First-principles data

[rVV10] C4H4Cl2HgN2 in C2/c: modulus of rigidity (Hill average) = 4.10 GPa, E_Hill = 11.44 GPa, Poisson's ratio (Voigt–Reuss–Hill average) = 0.395, polycrystalline P-wave velocity = 2.630 km/s, transverse elastic wave velocity in the polycrystal = 1.096 km/s
[DFT (r2SCAN)] Co2Ag3Al2 in C2/m, -0.8% biaxial strain in the (001) plane: N(E) within ~0.2 eV of E_F = 0.539 states/eV per atom, strain energy = 0.627 meV per atom, direction-averaged in-plane stress σ_ip (positive for tension) = -0.892 GPa
[DFT (PBEsol)] Zr2Zn3Al3 in Pmmm, +0.75% equibiaxial strain in (100): N(E) within ~0.2 eV of E_F = 0.298 states/eV per atom, strain energy = 1.182 meV per atom, direction-averaged in-plane stress σ_ip (positive for tension) = 1.659 GPa
[DFT (PBEsol)] MgTaCo4Ga2 in P4/mmm, under uniaxial strain of +2.25% in the [110] direction: volume per atom = 12.3 Å^3/atom
[rSCAN] Sc2TeSe in P4/mmm: volume per atom = 23.1 Å^3/atom
[vdW-DF] Zr4Ti2WBi in Amm2: theoretical electronic band gap = 0.00 eV
[HSE06+D3(BJ)] SnSeTe in P21/m: N(E) within ~0.2 eV of E_F = 0.075 states/eV per atom
[PET-MAD-S 1.6 (machine-learned potential)] CuInW2S8 in C2/c: bulk modulus = 34 GPa
[DFT (r2SCAN)] TaCo5 in Cmmm, spin-unpolarized: theoretical electronic band gap = 0.00 eV
[DFT (r2SCAN)] TiZnCd2 in P4/mmm, at the lattice parameters of TiZnIn2 (remark: doubtful: differences from other cells or methods may come from unequal k-meshes, smearings or other settings): modulus of rigidity (Hill average) = 33.77 GPa, E_Hill = 87.82 GPa, C11 = 96.78 GPa, C12 = 62.33 GPa, C13 = 61.30 GPa, C33 = 96.84 GPa
[SevenNet-l3i5 (machine-learned potential)] Ti2Co2Cu2GaAl in P-4m2 (remark: doubtful: it relaxed to a cell whose proportions differ from the given one's by over 8%): volume per atom = 12.9 Å^3/atom
[WC] CdTaNO2 in P4mm: m_h* (harmonic average over directions) = 0.760 m_0
[WC] CoCuIn in I4mm: lowest zone-center optical phonon frequency (negative if imaginary) = 154.9 cm^-1
[DFT (r2SCAN)] hexagonal Pd2Ge in P-62m: volume per atom = 15.0 Å^3/atom
[DFT (PBEsol)] In5Ga3As8 in C2/m: theoretical electronic band gap = 0.00 eV
[DFT (r2SCAN)] CuSn in P6/mmm: volume per atom = 19.1 Å^3/atom; vs experimental value: CuSn (P63/mmc): volume 19.33 Å³/atom (diffraction)
[PET-OMat-S (machine-learned potential)] Pt3Te2 in R32: bulk modulus = 109 GPa
[SevenNet-0 (machine-learned potential)] Hf3CrAl2C2 in P3m1: bulk modulus = 133 GPa
[r2SCAN+SOC] TiMo3W2PtAl in Pm (remark: doubtful: it includes the strain energy of another functional's geometry): formation enthalpy = -0.20 eV per atom
[PET-OMat-S (machine-learned potential)] Cr3W6Mo2 in C2/m: modulus of rigidity (Hill average) = 121.9 GPa, E_Hill = 316.3 GPa, Poisson's ratio (Voigt–Reuss–Hill average) = 0.298, polycrystalline P-wave velocity = 5.383 km/s, transverse elastic wave velocity in the polycrystal = 2.888 km/s, Debye temperature from elastic wave velocities = 389.4 K
[PBEsol+DMFT] FeBiO4 in I41/a, P = 6 GPa: largest lasting magnetic moment of any d shell in the paramagnetic regime = 3.231 μB, largest instantaneous d-shell magnetic moment = 3.481 μB
[PBEsol+DMFT] MnB4 in Pnnm, under uniaxial strain of +0.75% in the [001] direction: largest lasting magnetic moment of any d shell in the paramagnetic regime = 0.440 μB, largest instantaneous d-shell magnetic moment = 1.791 μB, effective mass enhancement = 1.896
[PET-MAD-S 1.6 (machine-learned potential)] Mg2ZnHgTe4 in Aem2: formation enthalpy = -0.74 eV per atom
[DFT (PBEsol)] VFePdNi in P2/m: ⟨d_NN⟩ (V site, 12-fold coordination) = 2.590 Å